{"formula": "BeCd4Se2Te3", "sg": "Cm", "xc": "PET-OMAD-S (machine-learned potential)", "B0 [GPa]": 47}
{"formula": "Sn2GeSi", "sg": "R3m", "case": "Sb substituting for Sn (next to 1 Ge and 3 Si), 25% Sb", "xc": "vdW-DF2", "density of states within about 0.4 eV of the Fermi energy [states/eV per atom]": 0.245}
{"formula": "BiS2", "sg": "C2/m, #12", "xc": "r2SCAN", "ΔEf [eV per atom]": -0.3}
{"formula": "thortveitite-type Mg2As2O7", "xc": "PBE", "ΔEf [eV per atom]": -1.8}
{"formula": "AlB3N4", "case": "sheet", "xc": "LDA", "remark": "doubtful: the cell and its end members may not have kept one structure", "mixing energy relative to isostructural BN and AlN sheets [meV atom⁻¹]": 265.1}
{"formula": "Si6C5Ge", "sg": "P1, #1", "case": "neutral Si vacancy (VSi) (site 2 of 6), 36-atom simulation cell, with respect to the elemental phases", "xc": "PBEsol", "energy of formation [eV]": 5.7}
{"formula": "LuLaTe6", "sg": "Amm2, #38", "xc": "PET-MAD-S 1.6 (machine-learned potential)", "remark": "doubtful: it includes the strain energy of another functional's geometry", "ΔEf [eV per atom]": -1.1}
{"formula": "Ga2PAs", "sg": "P-4m2", "case": "(100) surface, 17.7 Å film", "xc": "PBEsol+D3", "IP [eV]": 4.9}
{"formula": "CaMn2Sb2", "sg": "P-3m1", "xc": "PBE", "a-axis lattice constant [Å]": 4.456, "c-axis lattice parameter [Å]": 7.465, "measured": "a = 4.536, c = 7.493 Å (single crystal, single-crystal XRD)"}
{"formula": "Ga2BiSbTe6", "case": "two-dimensional crystal", "xc": "AM05", "remark": "doubtful: the cell and its end members may not have kept one structure", "mixing energy relative to isostructural Bi3SbTe6 and Ga3SbTe6 sheets [meV atom⁻¹]": 25.41}
{"formula": "GeSiN2O", "sg": "P21, #4", "case": "(001) slab, film 19.3 angstroms in thickness", "xc": "MACE-MPA-0 (machine-learned potential)", "γ_surf [J/m²]": 1.4}
{"formula": "HgZnSnSeS3", "sg": "P1, #1", "xc": "HSE06", "theoretical electronic band gap [eV]": 2.1}
{"formula": "ordered NiGe0.5Si0.5", "sg": "P21/m, #11", "xc": "SevenNet-0 (machine-learned potential)", "remark": "without LO-TO splitting", "top zone-centre optical mode [cm^-1]": 338}
{"formula": "CoNiGeSi", "sg": "P21, #4", "case": "(001) slab, film 4.6 angstroms in thickness", "xc": "PBE", "mean NN distance [Å]": 2.351, "extent of the slab's atomic coordinates along the surface normal [Å]": 3.288, "smallest interatomic separation [Å]": 2.300}
{"formula": "Cu", "sg": "Fm-3m, #225", "case": "(111) slab, film 16.5 angstroms in thickness", "xc": "PBE", "density of states within about 0.2 eV of the Fermi energy [states/eV per atom]": 0.310}
{"formula": "ordered ZnS0.5Se0.5", "sg": "P3m1, #156", "xc": "revTPSS", "remark": "doubtful: it includes the strain energy of another functional's geometry", "ΔEf [eV per atom]": -0.7}